a Pourbaix diagram (r²SCAN, with tabulated energies of ions and oxides) run on BaGeSi (space group P213), pH: 7 finished: Gibbs free energy relative to the stable Pourbaix phases at 1.23 V and pH 7 = 6.92 eV/atom, fraction of atoms, not counting oxygen and hydrogen, that pass into solution or the gas phase at pH 7 and a potential of 1.23 V = 100 %, volume of oxygen-bearing solid decomposition products relative to the original volume at 1.23 V and pH 7 = 0.0
hybrid DFT (HSE06) run on reidite (ZrSiO4), neutral oxygen-site vacancy (VO), O-rich finished: ΔE_f = 5.93 eV
r²SCAN+rVV10 run on Sr2Au3Hg (space group Cm) finished: elongation of the equilibrium morphology = 1.01, flatness of the crystal's equilibrium form = 1.213, area-weighted mean surface energy from the Wulff construction = 0.80 J/m^2, formation energy E_f of 5 nm NPs = -0.547 eV/atom, sphericity of the equilibrium crystal shape = 0.93
the study of a defect in HSE06 (with r²SCAN's lattice and size correction) run on Zr7O11N2 (space group P1), Cl on N's site finished: HSE06 donor charge transition level below the conduction band minimum = 1.06 eV, depth of the deepest CTL from the closest band edge (HSE06 hybrid functional) = 1.06 eV
DFT (r2SCAN) run on Mo3CoB3(010) surface (space group Cmcm), no spin finished: specific surface energy = 3.37 J/m^2
DFT (r2SCAN) run on Sc2Mn3Ir(20-1) surface (space group C2/m) finished: specific surface energy = 1.97 J/m^2
DFT (r2SCAN) run on Ta5AuS (space group F-43m) finished: ΔH_f = -0.39 eV/atom
DFT (r2SCAN) run on Fe2Al3(001) surface (space group I4/mmm) finished: r2SCAN-calculated hydrogen adsorption energy ΔE_H = -0.23 eV, ΔE_ads(CH3) at the r²SCAN level = 0.17 eV, difference in adsorption energy (H minus CH3) at the r2SCAN level = -0.40 eV
the study of a defect (r²SCAN, against HSE06's band edges, with one trapped carrier's self-interaction removed) run on Zn2TaN3 (space group Cmc21), interstitial copper atom (Cu_i) finished: ΔE_f of the defect at midgap under optimal growth conditions for its formation = 2.67 eV, mid-gap formation enthalpy ΔH_f of the Cu interstitial (Δμ_Cu = 0 relative to the element) = 2.28 eV
r²SCAN+U run on Cs2NiO2 (space group I4/mmm) finished: ρ_calc = 4.50 g/cm^3, signed distance to the hull of all other phases (positive above) = -33 meV per atom
DD-r²SCANH with spin-orbit coupling run on ordered Cd0.8Zn0.2Te (space group R3m) finished: calculated bandgap = 1.51 eV; vs expt.: Cd0.8Zn0.2Te (alloy, F-43m): optical gap = 1.57 eV (300 K, transmission cut-on energy, optical transmission)
DFT (r2SCAN) run on MnZr2N3 (space group Immm), neutral N vacancy, N-rich finished: ΔE_f = 1.79 eV
r²SCAN+rVV10 run on C6O3N6 (space group P21), (12-2) surface finished: specific surface energy = 0.16 J/m^2
DFT (r2SCAN) run on Nb3Si (space group I-4), interstitial magnesium atom (Mg_i) finished: binding energy of a single interstitial Mg atom = -4.11 eV, insertion voltage V_ins (one Mg atom added) = -2.06 V, lattice volume expansion due to a single magnesium interstitial = 18.1 Å^3, net cell magnetic moment change ΔM for one added Mg atom = 0.00 μB
hybrid DFT (HSE06) run on HeCa3Al2O6 (space group I4/mmm) finished: calculated direct gap E_g^dir = 6.38 eV
r²SCAN+rVV10 run on beta-GaS, gap: HSE06, wavelength: 589, thickness: 500 finished: calculated Kane energy parameter of the lowest vertical band-to-band transition = 2.53 eV
r²SCAN+rVV10 run on SrCu2Sb2(111) surface (space group P4/nmm) finished: specific surface energy = 0.78 J/m^2
RPBE run on D019 Co3Pt(0001) surface finished: RPBE adsorption energy of H = -0.40 eV, RPBE adsorption energy of S = -1.539 eV, RPBE adsorption energy difference E_ads(H) − E_ads(S) = 1.14 eV
r²SCAN+rVV10 run on CaCrTeO6 (space group P-31c) finished: shear elastic modulus = 57 GPa, Young's modulus E = 147 GPa
DFT (r2SCAN) run on SrSnO3 (space group Cmcm) finished: ΔH_f = -2.48 eV/atom
hybrid DFT (HSE06) run on Ho4Te3S4 (space group C2/m) (remark: 4f levels left out) finished: calculated bandgap = 2.04 eV
the study of adsorption in HSE06+D4 (starting from r²SCAN's structures) run on K2Au3(001) surface (space group Immm) finished: HSE06+D4 adsorption energy of hydrogen = 0.16 eV
hybrid DFT (HSE06) run on Ca2ZnGe2 (space group C2/m) finished: calculated bandgap = 0.00 eV
hybrid DFT (HSE06) run on ScAlO3 (space group R-3) finished: calculated bandgap = 6.37 eV
DFT-PBEsol run on Ti5CuSn3 (space group P63/mcm) finished: ρ_calc = 7.02 g/cm^3, signed distance to the hull of all other phases (positive above) = -12 meV per atom, N(E_F) = 0.99 per eV per atom
r²SCAN+rVV10 run on Rb2PdS8 (space group I41/acd) finished: ρ_calc = 3.03 g/cm^3, cohesion energy = 3.31 eV/atom
DFT (r2SCAN) run on cubic ScN finished: shear elastic modulus = 169 GPa, Young's modulus E = 401 GPa
r²SCAN+rVV10 run on Sb16Te3 (space group R-3m) finished: volume = 31.1 Å³/atom
a search for surface states (r²SCAN+rVV10) run on Ag3TeS (space group P21/c), face: (1 0 0) (remark: a narrow gap among heavy atoms, without spin-orbit coupling) finished: calculated energy gap at the crystal face = 0.41 eV
DFT (r2SCAN) run on La4SbTe3(100) surface (space group I4/mmm) (remark: on (100), next to La) finished: activation barrier E_a for H2(ads) dissociation calculated with the r2SCAN functional = 1.18 eV, dissociative adsorption barrier of gas-phase H2 (r2SCAN) = 1.03 eV, r2SCAN dissociative adsorption energy of H2 (adjacent fragments) = 0.54 eV, transition-state energy E_TS for dissociative adsorption of H2 (r²SCAN) = 1.03 eV
DFT (r2SCAN) run on GdCu2 (space group P6/mmm) finished: area-weighted mean surface energy from the Wulff construction = 1.23 J/m^2, flatness of the crystal's equilibrium form = 1.183, elongation of the equilibrium morphology = 1, sphericity of the equilibrium crystal shape = 0.95, formation energy E_f of 5 nm NPs = -0.013 eV/atom
r²SCAN+rVV10 run on BaCuSe2 (space group P4/nmm) finished: calculated bandgap = 0.00 eV